[HSE] Li2PdSb (F-43m): density of electronic states g(E) within roughly 0.2 eV on either side of the Fermi level = 0.267 states/eV per atom, average band velocity magnitude at EF = 9.451 10⁵ m/s
[HSE] Heusler AgAuZn2: density of electronic states g(E) within roughly 0.2 eV on either side of the Fermi level = 0.205 states/eV per atom, average band velocity magnitude at EF = 16.50 10⁵ m/s
[SCAN] GeLaPRu2 (I4mm): density of electronic states g(E) within roughly 0.2 eV on either side of the Fermi level = 0.410 states/eV per atom
[MS-PBEl] CoSi2Zr2 (C2/m), [010] axis strained uniaxially by +0.8%: density of electronic states g(E) within roughly 0.2 eV on either side of the Fermi level = 0.686 states/eV per atom
[WC] Heusler Co2MnSi, biaxially strained by +4.5% in the (110) plane: density of electronic states g(E) within roughly 0.2 eV on either side of the Fermi level = 0.332 states/eV per atom, average band velocity magnitude at EF = 4.803 10⁵ m/s, spin polarization ratio near the Fermi energy = 97.02 %, largest atomic spin magnetic moment = 2.946 μB [expt.: unstrained Co2MnSi (Heusler, Fm-3m): ordered moment = 3.57 μB (for Mn)]
[GGA-PBEsol] Co3N (P-6m2): density of electronic states g(E) within roughly 0.2 eV on either side of the Fermi level = 0.767 states/eV per atom, average band velocity magnitude at EF = 2.357 10⁵ m/s, spin polarization ratio near the Fermi energy = -63.71 %, largest atomic spin magnetic moment = 1.914 μB
[BLYP] CInMoTi (P-6m2): density of electronic states g(E) within roughly 0.2 eV on either side of the Fermi level = 0.545 states/eV per atom
[HSE] Mo4W5 (I4/mmm), at 5 GPa: density of electronic states g(E) within roughly 0.2 eV on either side of the Fermi level = 0.365 states/eV per atom
[r²SCAN] C54-titanium disilicide, biaxially strained by -1.6% in the (100) plane: density of electronic states g(E) within roughly 0.2 eV on either side of the Fermi level = 0.329 states/eV per atom, polarization-averaged intraband plasma energy = 5.356 eV, orientation-averaged ρλ product = 12.22 10⁻¹⁶ Ω m², strain-induced change in total energy = 8.977 meV/atom, mean biaxial stress (tension positive) = -6.720 GPa [expt.: unstrained TiSi2 (Fddd): plasma energy = 4.2 eV (Drude fit to optical constants)]
[WC] CaZrP (P4/nmm): density of electronic states g(E) within roughly 0.2 eV on either side of the Fermi level = 0.338 states/eV per atom
[DFT-LDA] Y2SiS (P4/mmm): density of electronic states g(E) within roughly 0.2 eV on either side of the Fermi level = 0.211 states/eV per atom, average band velocity magnitude at EF = 5.698 10⁵ m/s, VRH shear modulus G = 56.12 GPa, Young's modulus E in the Hill approximation = 139.7 GPa, elastic modulus C11 = 152.2 GPa, elastic modulus C12 = 94.86 GPa
[LDA (VWN)] orthorhombic chromium monoboride: density of electronic states g(E) within roughly 0.2 eV on either side of the Fermi level = 0.683 states/eV per atom, average band velocity magnitude at EF = 3.364 10⁵ m/s
[r²SCAN] InSc2Zr (P4/mmm): density of electronic states g(E) within roughly 0.2 eV on either side of the Fermi level = 0.862 states/eV per atom, average band velocity magnitude at EF = 3.212 10⁵ m/s
[HSEsol] CuS4V2 (Imm2), at 5 GPa: density of electronic states g(E) within roughly 0.2 eV on either side of the Fermi level = 0.406 states/eV per atom
[PBEsol+D3(BJ)] AlLaZnIn2 (I-4m2): density of electronic states g(E) within roughly 0.2 eV on either side of the Fermi level = 0.340 states/eV per atom
[LDA (VWN)] Mo3Nb2Ti (Cmmm): density of electronic states g(E) within roughly 0.2 eV on either side of the Fermi level = 0.925 states/eV per atom
[r²SCAN] hafnium disilicide (P6_222): density of electronic states g(E) within roughly 0.2 eV on either side of the Fermi level = 0.329 states/eV per atom
[HSE] Al2NbPt (P4/mmm): density of electronic states g(E) within roughly 0.2 eV on either side of the Fermi level = 0.351 states/eV per atom, average band velocity magnitude at EF = 5.388 10⁵ m/s
[SG4] AgPt6Sb (Fm-3m): density of electronic states g(E) within roughly 0.2 eV on either side of the Fermi level = 0.741 states/eV per atom, VRH shear modulus G = 61.46 GPa, Young's modulus E in the Hill approximation = 169.8 GPa, elastic modulus C11 = 296.6 GPa, elastic modulus C12 = 209.4 GPa, elastic modulus C44 = 77.38 GPa
[r²SCAN] Hf2N2Ti (R-3m), shear strain of +1.12% between the [0001] and [1-100] directions (remark: doubtful: the average over energy may be far from the value at the Fermi level itself, and can even change the other way): density of electronic states g(E) within roughly 0.2 eV on either side of the Fermi level = 0.401 states/eV per atom
[HISS] B19 MoRh, uniaxial strain ∥ [010]: +2.4%, transverse dimensions constant: density of electronic states g(E) within roughly 0.2 eV on either side of the Fermi level = 0.612 states/eV per atom, average band velocity magnitude at EF = 6.237 10⁵ m/s, stress along the uniaxial loading direction (positive for tension) = 13.16 GPa
[DFT-LDA] Al3InNSb3 (R3m): density of electronic states g(E) within roughly 0.2 eV on either side of the Fermi level = 0.119 states/eV per atom
[GGA-PBEsol] BaCdGaMg2 (I4mm): density of electronic states g(E) within roughly 0.2 eV on either side of the Fermi level = 0.643 states/eV per atom, VRH shear modulus G = 19.29 GPa, Young's modulus E in the Hill approximation = 49.42 GPa, elastic modulus C11 = 68.94 GPa, elastic modulus C12 = 14.62 GPa, elastic modulus C13 = 30.10 GPa
[DFT-LDA] platinum monogermanide (P4/nmm): density of electronic states g(E) within roughly 0.2 eV on either side of the Fermi level = 0.159 states/eV per atom, average band velocity magnitude at EF = 8.343 10⁵ m/s
[PBEsol+SOC] SrCaIr4Ge4 (Cmmm), +0.5% biaxial strain in the (001) plane: density of electronic states g(E) within roughly 0.2 eV on either side of the Fermi level = 0.279 states/eV per atom
[MS-B86bl] Al3Nb2Ni (R-3m): density of electronic states g(E) within roughly 0.2 eV on either side of the Fermi level = 0.595 states/eV per atom
[GGA-PBEsol] Ge2Ir (Fm-3m), lattice fixed to that of IrSn2: density of electronic states g(E) within roughly 0.2 eV on either side of the Fermi level = 0.505 states/eV per atom, average band velocity magnitude at EF = 6.282 10⁵ m/s, polarization-averaged intraband plasma energy = 5.302 eV, orientation-averaged ρλ product = 12.62 10⁻¹⁶ Ω m²
[vdW-DF-C09] As2CaLaNi2 (P-3m1): density of electronic states g(E) within roughly 0.2 eV on either side of the Fermi level = 0.510 states/eV per atom
[BEEF-vdW] AgRh2Sc (P4/mmm): density of electronic states g(E) within roughly 0.2 eV on either side of the Fermi level = 1.294 states/eV per atom, average band velocity magnitude at EF = 2.783 10⁵ m/s, VRH shear modulus G = 54.78 GPa, Young's modulus E in the Hill approximation = 145.1 GPa, elastic modulus C11 = 185.9 GPa, elastic modulus C12 = 100.0 GPa
[GGA-PBEsol] N4Nb2VZr (P3m1), lattice fixed to that of ZrTaNb2N4: density of electronic states g(E) within roughly 0.2 eV on either side of the Fermi level = 0.282 states/eV per atom
[OFR2] CNVW (P3m1), [11-20] axis strained uniaxially by -0.8%: density of electronic states g(E) within roughly 0.2 eV on either side of the Fermi level = 0.191 states/eV per atom, average band velocity magnitude at EF = 2.761 10⁵ m/s
[LAK] N3WZr2 (P-3m1): density of electronic states g(E) within roughly 0.2 eV on either side of the Fermi level = 0.448 states/eV per atom